formula, symmetry, case, theory, result, expt.
Ba24Zr3RuO31S, P4mm, -, DFT-r2SCAN, net magnetization 0.00 Bohr magnetons per atom, -
Sr5Cu12SnSi6Se24, C2, -, r²SCANh, mean atomic volume 23.4 Å^3/atom, -
cubic caesium antimonide, -, (110) face, r²SCAN+rVV10, ionisation energy I at the semilocal level 2.00 eV; depth of the conduction band minimum below the vacuum level in semilocal DFT 0.75 eV, "Cs3Sb (Fm-3m): electron affinity = 0.45 eV (film, model fit to photoemission yield); Cs3Sb (phase not stated): ionisation energy = 2 eV (sum of gap and electron affinity)"
BaRh2Zn2, "I4/mmm, #139", -, DFT-r2SCAN, shear modulus 32 GPa; elastic modulus 86 GPa, -
Zn2As2O7, C2/c, -, DFT-r2SCAN, bulk modulus 72 GPa, -
Ba3(P2S6)S, "P63, #173", -, DD-r²SCANH with spin-orbit coupling, DD-r2SCANH minimum direct gap minus fundamental gap 0.02 eV, -
SbSiTe3, "R-3, #148", "neutral V_Sb defect, Sb-rich conditions", r²SCAN+rVV10, defect formation enthalpy ΔHf 0.94 eV, -
wolframite-type MgWO4, P2/c, -, r²SCANh, net magnetization 0.00 Bohr magnetons per atom, -
Sr3Ga3Ge2TaO14, "P321, #150", -, G0W0 with spin-orbit coupling, calculated VBM–CBM gap 6.12 eV, -
Li3Zn4GaAl2Si10S10, "C2/m, #12", -, r²SCAN+rVV10, density 2.81 g/cm3; decomposition energy ΔEd (compound minus competing phases) 42 meV atom⁻¹; cohesive energy per atom 4.14 eV per atom, -
MgNi2, "Fd-3m, #227", -, DFT-r2SCAN, bulk modulus 139 GPa, -
zinc-blende indium bismuthide, -, -, r²SCAN+rVV10, bulk modulus 38 GPa, -